When TiSnWSe$_6$ (No. 8) is calculated with DFT (LDA) (remark: doubtful: it includes the strain energy of another functional's geometry), the formation energy per atom is -0.60 eV atom⁻¹.

When Cr$_2$O$_3$F (No. 38) is calculated with PBE+U, the calculated lowest unoccupied minus highest occupied band energy on the Brillouin-zone sampling grid (can exceed the band gap, 0 if smaller than 0.1 eV) is 0.00 eV.

When ordered NiSi$_{0.25}$Ge$_{0.75}$ (No. 31) is calculated with PET-OMat-S (machine-learned potential), the lowest zone-center optical phonon frequency (negative if imaginary) is 97.20 cm^-1.

Experiment gives TaCo3 (Pm-3m) a volume of 12.36 Å³/atom (diffraction). When L12 TaCo$_3$ is calculated with DFT-r2SCAN, the volume per atom is 11.7 Å^3/atom.

When B2 VRu is calculated with DFT-PBEsol, the elastic stiffness c44 is 108.2 GPa, the ν (Hill average) is 0.360, the speed of sound (longitudinal, polycrystalline) is 6.371 km s⁻¹, the speed of sound (shear waves, polycrystal) is 2.979 km s⁻¹ and the θ$_D$ from the mean sound velocity is 423.5 K.

When SnGe$_2$Si$_3$N$_8$ (No. 5) ((001) plane strained biaxially by -1%) is calculated with HSE06@PBE, the calculated direct band gap is 3.934 eV.

When MgCu$_3$O$_4$ (No. 215) (at p = 16 GPa) is calculated with DFT (LDA), the total magnetic moment per atom is 0.00 μB/atom.

When Ca$_3$SnI$_8$ (No. 156) is calculated with rev-vdW-DF2, the hole effective mass (harmonic mean over directions) is 2.334 mₑ.

When ordered Ge$_{0.125}$Si$_{0.875}$ (No. 35) (at p = 3 GPa) is calculated with Tersoff (force field), the volume per atom is 20.9 Å^3/atom.

When WMoO$_2$S$_2$ (No. 187) (at p = 6 GPa) is calculated with PBE+D3(BJ), the lowest zone-center optical phonon frequency (negative if imaginary) is 38.39 cm^-1.

We ran DFT-PBEsol on zincblende indium monophosphide (No. 216) (uniaxial [001] strain of +2.4%, laterally clamped) and found that its average nearest-neighbour interatomic distance is 2.567 Å, its min. P–1NN distance is 2.567 Å and its maximum distance from P to its first-shell neighbors is 2.567 Å.

We ran DFT-PBEsol on HfSnO4 (P21/m) (-0.5% biaxial strain in the (010) plane) and found that its cell parameter a is 5.409 Å, its lattice parameter b is 3.459 Å, its unit-cell parameter c is 7.491 Å, its mass density is 8.726 g cm⁻³, its average nearest-neighbour interatomic distance is 2.038 Å and its min. Hf–1NN distance is 2.020 Å.

We ran PBE+D3(BJ) on CdSSe$_4$ (No. 31) (ε_[100] = +0.8%, uniaxial) and found that its average electron effective mass is 0.92 mₑ.

When PbSrTi$_2$O$_6$ (No. 123) (lattice parameters set to BaSrTi$_2$O$_6$ values) is calculated with PET-OMAD-S (machine-learned potential), the lowest zone-center optical phonon frequency (negative if imaginary) is -157.2 cm^-1.

We ran BLYP on NaAlTe$_2$ (No. 156) and found that its volume per atom is 37.9 Å^3/atom.

When SrHfCO (No. 160) ((0001) plane strained biaxially by -2.4%) is calculated with DFT-PBE, the cell parameter a is 3.346 Å, the unit-cell parameter c is 18.07 Å, the mass density is 8.359 g cm⁻³, the average nearest-neighbour interatomic distance is 2.340 Å, the min. Hf–1NN distance is 2.198 Å and the maximum distance from Hf to its first-shell neighbors is 2.400 Å.

When Li2TaNbO6 (R-3) is calculated with DFT-PBE, the average electron effective mass is 0.63 mₑ.

We ran PET-OMAD-S (machine-learned potential) on Re$_2$Ag (No. 69) and found that its lowest zone-center optical phonon frequency (negative if imaginary) is -61.90 cm^-1.

We ran DFT-PBEsol on CsCl-type lithium auride ((111) plane strained biaxially by +3%) and found that its volume per atom is 14.9 Å^3/atom.

When Pb$_2$CGe (No. 160) is calculated with DFT-PBE, the θ$_D$ from the mean sound velocity is 181.0 K.

When MgZnSSe (No. 160) is calculated with vdW-DF-cx, the calculated bandgap is 2.01 eV.

When Al4C3 (R-3m) is measured, the highest zone-centre phonon is 864.4 cm⁻¹ (powder, Raman). When rhombohedral tetraaluminium tricarbide (No. 166) is calculated with DFT-PBEsol (remark: without LO-TO splitting), the top zone-centre optical mode is 858 cm^-1.

When GaAs (F-43m) is measured, the highest zone-centre phonon is 267.5 cm⁻¹ (zone-centre TO phonon). When cubic gallium monoarsenide is calculated with DFT (LDA) (remark: without LO-TO splitting), the top zone-centre optical mode is 272 cm^-1.

We ran DFT (LDA) on GaB$_7$N$_8$ (No. 44) (at p = 1 GPa) and found that its average electron effective mass is 0.52 mₑ.

When CdMnPI (No. 8) is calculated with rSCAN, the DOS within ~0.4 eV of E$_F$ is 0.208 states/eV per atom and the largest atomic spin magnetic moment is 3.788 μB.

As measured, unstrained Mg2Ge (Fm-3m) has a bulk modulus of 54.6 GPa (single crystal, from measured single-crystal elastic constants). We ran DFT-r2SCAN on antifluorite Mg2Ge (Fm-3m) (on the lattice of Mg2Si) and found that its bulk modulus B$_0$ is 60 GPa.

When PAsO4 (Pnma) is measured, a = 8.431, b = 5.023, c = 7.204 Å (diffraction, on the paper's own axes). We ran PBE+D3(BJ) on PAsO$_4$ (No. 62) ((001) plane strained biaxially by -1.6%) and found that its cell parameter a is 8.242 Å, its lattice parameter b is 4.981 Å, its unit-cell parameter c is 7.482 Å, its mass density is 3.674 g cm⁻³, its average nearest-neighbour interatomic distance is 1.593 Å and its min. As–1NN distance is 1.834 Å.

When Cr$_4$ZrMo$_3$N$_8$ (No. 8) (ε_[010] = -1.2%, uniaxial) is calculated with DFT-PBEsol, the volume per atom is 9.1 Å^3/atom.

When Li$_6$CSe (No. 187) (at p = 3 GPa) is calculated with DFT-r2SCAN, the volume per atom is 12.5 Å^3/atom.

We ran DFT-PBEsol on LiGaAs2O7 (C2) and found that its volume per atom is 11.4 Å^3/atom.

We ran HSE06@PBE on a 2D sheet of hafnium(IV) selenide (both in-plane lattice constants changed by +0.8%) and found that its electron affinity χ is 4.57 eV.

In the lab, unstrained CsF (Fm-3m) shows a volume of 27.11 Å³/atom (diffraction). When rocksalt caesium fluoride ((001) plane strained biaxially by +3%) is calculated with DFT-PBEsol, the volume per atom is 27.6 Å^3/atom.